Computed values

Compound, Space group, System, Method, Remark, Result, experimental value
CoNi3Al2, "Cm, no. 8", -, PBEsol, -, net spin moment 0.17 μ_B/atom, -
Ti2Ta2Ru2Co3Ni3, "R3m, no. 160", "SL with (m, n) = (1, 1)", BEEF-vdW, doubtful: it includes the strain energy of another functional's geometry, formation energy from the elements -0.21 eV per atom, -
Sc2IrCo, "Fm-3m, no. 225", -, PBEsol, -, average volume per atom 15.5 Å³/atom, -
Ir2SnGe, "P-3m1, no. 164", "SL with (m, n) = (2, 2)", PBEsol, -, DOS within ~0.4 eV of EF 0.404 states/eV per atom, -
AgAuF4 (silver tetrafluoroaurate), "Pmmn, no. 59", "SL with (m, n) = (2, 2)", LDA, -, average volume per atom 13.7 Å³/atom, AgAuF4 (I4/mcm): volume 15.12 Å³/atom (diffraction)
WVS4, "Cmm2, no. 35", -, LDA, doubtful: it includes the strain energy of another functional's geometry, formation energy from the elements -1.04 eV per atom, -
MgIrRuCoC, "Pmmm, no. 47", "SL with (m, n) = (1, 1)", HSE03, -, DOS within ~0.4 eV of EF 0.391 states/eV per atom, -
Ti2RhAu3, P4mm, -, PET-OMat-S (machine-learned potential), -, K0 159 GPa, -
PbAt2, -, "ultrathin sheet, double layer, interlayer rotation 180°, At–At eclipsed across the interface", r²SCAN+rVV10, -, a-axis length 4.604 Å; mean NN distance 3.315 Å; z_max − z_min of the atomic positions 12.08 Å; spacing d between monolayer centers in the bilayer 8.116 Å, -
HfTiCr4, "Pmma, no. 51", "SL with (m, n) = (2, 2)", PBEsol, -, formation energy from the elements -0.10 eV per atom, -
TaSe2 (tantalum diselenide), -, "ultrathin sheet, untwisted bilayer, Se over a subsurface Se site of the other layer", LDA, -, electron work function 4.98 eV, -
MoWB4, R-3m, 2 + 2 superlattice, SevenNet-l3i5 (machine-learned potential), -, K0 329 GPa, -
Y2Co4SiGe, "Amm2, no. 38", "SL with (m, n) = (1, 1)", SevenNet-0 (machine-learned potential), -, shear modulus (VRH average) 48.64 GPa; VRH-averaged elastic modulus E 130.3 GPa; highest Γ-point phonon frequency of the simulation cell 372.4 cm⁻¹; polycrystalline Poisson's ratio ν (Hill average) 0.339; polycrystalline longitudinal elastic wave velocity vl 5.457 km/s; polycrystalline transverse sound velocity 2.691 km/s, -
Pd3CuAgSb, Pmma, 2 + 2 superlattice, r²SCAN+SOC, -, DOS within ~0.4 eV of EF 0.398 states/eV per atom, -
WCo, "Pmma, no. 51", -, LDA, doubtful: it includes the strain energy of another functional's geometry, formation energy from the elements -0.02 eV per atom, -
LaCePt8, "P4/mmm, no. 123", "SL with (m, n) = (1, 1)", PBEsol, -, average volume per atom 18.3 Å³/atom, -
Ta3Te, "Pm-3n, no. 223", -, r2SCAN, -, formation energy from the elements 0.04 eV per atom, -
3R-silver aluminate, -, -, r²SCAN+D3(BJ), -, calculated bandgap energy 1.89 eV, "band gap 3.2 eV (3-layer polytype, powder, diffuse reflectance)"
SnGeS4, "P222_1, no. 17", "SL with (m, n) = (2, 2)", r2SCAN, -, K0 20 GPa, -
GdGa2, "P6/mmm, no. 191", -, r2SCAN, -, DOS within ~0.4 eV of EF 0.369 states/eV per atom; spin polarization near EF -7.88 %; highest spin moment of any atom 6.873 Bohr magnetons, -
MnCo2Sn, "Fm-3m, no. 225", -, HSE12s, -, calculated bandgap energy 0.00 eV, -
TiCo2AsP, "P3m1, no. 156", "SL with (m, n) = (1, 1)", AM05, "doubtful: the average over energy may be far from the value at the Fermi level itself, and can even change the other way", DOS within ~0.4 eV of EF 0.813 states/eV per atom, -
Rb2SrCaAs2, "P-4m2, no. 115", -, BEEF-vdW, -, C33 31.27 GPa; C44 5.44 GPa; polycrystalline Poisson's ratio ν (Hill average) 0.288; polycrystalline longitudinal elastic wave velocity vl 3.128 km/s; polycrystalline transverse sound velocity 1.707 km/s; Debye temperature ΘD from the average sound velocity 167.4 K, -
In2SeS, -, "ultrathin sheet, bilayer, 0° twist, S atop Se", LDA, -, calculated bandgap energy 1.34 eV, -
rutile-type zirconia, "P4_2/mnm, no. 136", -, HSE06, doubtful, electron effective mass m* 0.79 m0, -
KAuAl2O4, "P-3m1, no. 164", "SL with (m, n) = (2, 2)", PBEsol, -, direction-averaged hole mass mh (harmonic mean) 4.577 m0, -
HfTaW2Si2, "Fmm2, no. 42", -, PET-OMat-S (machine-learned potential), -, formation energy from the elements -0.36 eV per atom, -
La2PdPtGa2N2, P-4m2, 1 + 1 superlattice, PET-OMat-S (machine-learned potential), -, formation energy from the elements -1.00 eV per atom, -
HfZrCdC, Amm2, 1 + 1 superlattice, PBEsol, -, DOS within ~0.4 eV of EF 0.415 states/eV per atom, -
AgIn3SbAsSe2, "Pmm2, no. 25", "SL with (m, n) = (1, 1)", M06-SX, -, calculated bandgap energy 0.35 eV, -
Ta3Nb3Te2, "R-3, no. 148", "SL with (m, n) = (2, 2)", N12, -, DOS within ~0.4 eV of EF 0.524 states/eV per atom, -
MgNbFeCo, "P4/nmm, no. 129", "SL with (m, n) = (1, 1)", PBEsol, -, density ρ 7.330 g/cm^3; mean NN distance 2.554 Å; a-axis length 4.207 Å; unit-cell edge length c 5.938 Å; Co–neighbour distance averaged over the 8 closest atoms 2.581 Å; Fe–neighbour distance averaged over the 8 closest atoms 2.569 Å, -